DFT results

formula, space group, theory, atomic volume [Å3/atom], observed
α-B, R-3m, r2SCAN, 7.2, volume 7.32 Å³/atom (diffraction)
rhombohedral MgDy4O4Cl6, R-3m, r²SCAN+rVV10, 19.8, -